CsH2PO4 in P21/m | vdW-DF2, Reuss's bound, as under hydrostatic pressure | bulk modulus 22 GPa
Tl2O in R-3m | MACE-MPA-0 (a learned potential that was trained on PBE), at its own relaxed structure and not DFT's | formation energy -0.56 eV/atom; vs expt.: formation enthalpy -175 kJ/mol (298 K)
CaC2-type CeC2 | OFR2 | spin moment of Ce 0.00 μB; vs expt.: ordered moment 1.74 μB (for Ce, at 5 K, by neutron diffraction, on a powder)
KV2O4(IO3)3 in Ima2 | vdW-DF-cx | volume 14.5 Å³/atom; vs expt.: volume 15.30 Å³/atom (293 K, diffraction)
NdAlO3 perovskite in R-3c, at the r2SCAN+D4 geometry | DFT (r2SCAN) | electronic permittivity 4.24
alpha-AgGaO2 in R-3m | revTPSS | bulk modulus 152 GPa; vs expt.: bulk modulus 172 GPa (delafossite, powder, high-pressure X-ray diffraction)
orpiment (As2S3) in P21/c | optB86b-vdW | lattice constant a 4.135 Å | lattice constant b 9.545 Å | lattice constant c 12.271 Å | cell angle β 109.26 degrees; vs expt.: a = 4.22, b = 9.57, c = 11.46 Å (monoclinic layered orpiment, powder XRD, on the paper's own axes)
topaz-OH (Al2SiO4(OH)2) in Pnma | B3LYP | bulk modulus 155 GPa
Na2Ti6O13 in C2/m | r2SCANh | computed least direct gap 4.38 eV; vs expt.: band gap 3.5 eV (powder)
Ni2TiSn in Fm-3m | r2SCANh | volume 13.8 Å³/atom; vs expt.: volume 14.11 Å³/atom (diffraction)
LiF in Fm-3m | HSEsol | bulk modulus 78 GPa; vs expt.: bulk modulus 67.1 GPa (rocksalt, 293 K)
ZrGeO4 in I41/a | DFT (r2SCAN) | lattice constant a 4.872 Å | lattice constant c 10.595 Å; vs expt.: a = 4.871, c = 10.57 Å (scheelite)